ordered Sc₀.₅In₀.₅N (space group #115)
functional: HSE06 hybrid DFT
computed minimum direct energy gap: 2.92 eV
computed E_gap with SO coupling: 2.29 eV

BeGeN2 (space group Pna21)
functional: HSE06 hybrid DFT
computed minimum direct energy gap: 5.10 eV
D_calc: 4.99 g/cm^3
formation energy with respect to competing phases: -150 meV/atom
measured: BeGeN2 (Pmc21): band gap 4.9 eV (powder, diffuse reflectance)

Rb3MgH5 (space group I4/mcm)
functional: HSE06 hybrid DFT
computed minimum direct energy gap: 4.06 eV

RhAgS₂ (space group #11)
functional: HSE06 hybrid DFT
computed minimum direct energy gap: 1.95 eV